DFT results

GGA-PBEsol gives Be2Zn2SeSTe2 [P3m1] an electron effective mass m* of 0.25 m0.
PBE+U gives AgFeTaO4 [P4322] a net magnetic moment μ of 0.00 μB per atom.
GGA-PBE gives La2RuCuSb4 [P-4m2] (+1% biaxial (100) strain at constant perpendicular cell length) an average nearest-neighbour interatomic distance of 2.963 Å, a shortest Sb nearest-neighbour distance of 2.656 Å and a longest center-to-vertex distance in the Sb coordination polyhedron of 3.445 Å.
GGA-PBEsol gives HfSnO4 [Cm] a V/N of 14.3 A^3/atom.
DFT-LDA gives Ni6Si2Ge [P-6] (at 5 GPa) a calculated E_g of 0.00 eV.
GGA-PBEsol gives Cs3TlCl6 [Fm-3m] a lattice constant a of 11.49 Å, a density ρ of 3.570 g cm⁻³ and an average nearest-neighbour interatomic distance of 2.939 Å.
GGA-PBE predicts that Ni2Ge [P63/mmc] has a density of states N(E) averaged over approximately E_F ± 0.2 eV of 0.631 states/eV per atom.
GGA-PBE gives a two-dimensional structure of BiSbSTe2 (biaxial strain ε_∥ = +0.5%) (remark: doubtful: the k-points may have missed a band edge, or a crossing of bands) an IP of 5.27 eV.
PET-MAD-S 1.6 (machine-learned potential) predicts that B2 MgSc [Pm-3m] (uniaxially strained by -1% along [110]) has a lowest ω_opt(Γ) (< 0 if imaginary) of 273.0 1/cm.
HSE06@PBE predicts that ordered Sn0.5Ge0.5O2 [R-3m] (cell parameters taken from SnSiO4) has a calculated lowest direct band-gap energy E_dir of 5.114 eV.
When CdSe (P63mc) is measured, the C33 is 84.5 GPa (at room temperature, on a single crystal), the C44 is 13.2 GPa (at room temperature, on a single crystal), the Poisson's ratio is 0.37, the longitudinal speed of sound is 3.57 km/s (single crystal, low temperature, resonant Brillouin scattering), the transverse speed of sound is 1.54 km/s (single crystal, 300 K, piezoelectrically active shear mode) and the Debye temperature is 181 K. r2SCAN meta-GGA gives wurtzite CdSe [P63mc] an elastic modulus C33 of 81.47 GPa, an elastic modulus C44 of 12.86 GPa, a VRH Poisson's ratio of 0.368, a longitudinal sound velocity v_l (polycrystalline) of 3.597 km/s, a transverse elastic wave velocity in the polycrystal of 1.644 km/s and an elastic Debye temperature θ_D of 179.8 K.
r2SCAN meta-GGA gives InGaNAs [R3m] (uniaxially strained by -2% along [0001]) a density of states N(E) averaged over approximately E_F ± 0.2 eV of 0.070 states/eV per atom.